{"formula": "SrRuTeO6", "sg": "P312", "case": "at 20 GPa", "xc": "optB88-vdW", "largest atomic spin magnetic moment [μB]": 1.422}
{"formula": "TaV2MoO6", "sg": "R3, No. 146", "case": "at 5 GPa", "xc": "DFT (PBEsol)", "remark": "doubtful: it relaxed to a cell whose proportions differ from the given one's by over 8%", "largest atomic spin magnetic moment [μB]": 1.473}
{"formula": "ZrNb2ReS8", "sg": "P3m1", "xc": "vdW-DF", "remark": "doubtful: a missing or small moment may come from starting with too little spin, or none", "largest atomic spin magnetic moment [μB]": 0.002}
{"formula": "Na2NiO2", "sg": "P-3m1, No. 164", "xc": "DFT-LDA", "largest atomic spin magnetic moment [μB]": 0.942}
{"formula": "M'-GdTaO4", "case": "-1% biaxial strain in the (001) plane", "xc": "PBEsol+SOC", "largest atomic spin magnetic moment [μB]": 6.741, "maximum magnitude of the site-projected orbital moment [μB]": 0.014}
{"formula": "CoPt3O6", "sg": "Cmmm, No. 65", "case": "at 2 GPa", "xc": "r2SCANh", "remark": "not the ground state", "largest atomic spin magnetic moment [μB]": 2.716}
{"formula": "CuSiO3", "sg": "Pmma, No. 51", "case": "+0.5% biaxial strain in the (001) plane", "xc": "DFT-LDA", "remark": "not the ground state", "largest atomic spin magnetic moment [μB]": 0.641}
{"formula": "CdVAlO4", "sg": "Imma, No. 74", "xc": "HISS", "largest atomic spin magnetic moment [μB]": 1.677}
{"formula": "Cs2KCuF6 double perovskite", "case": "-2.4% biaxial strain in the (111) plane, other dimensions held", "xc": "DFT (r2SCAN)", "largest atomic spin magnetic moment [μB]": 1.231, "strain energy [meV atom⁻¹]": 6.475, "mean biaxial stress (tension positive) [GPa]": -2.578}
{"formula": "V2S3Se", "sg": "Pm", "xc": "HSE06+D3(BJ)", "largest atomic spin magnetic moment [μB]": 1.065}
{"formula": "Sr3Fe2O5", "sg": "Immm", "case": "at 6 GPa", "xc": "hybrid DFT (HSE06)", "largest atomic spin magnetic moment [μB]": 3.533, "observed": "Sr3Fe2O5 (Immm): ordered moment 2.76 μB (for Fe, at 1.4 K, by neutron diffraction, on a powder)"}
{"formula": "Mn3ZnS2Te2", "sg": "Pm", "xc": "hybrid DFT (HSE06)", "largest atomic spin magnetic moment [μB]": 4.526}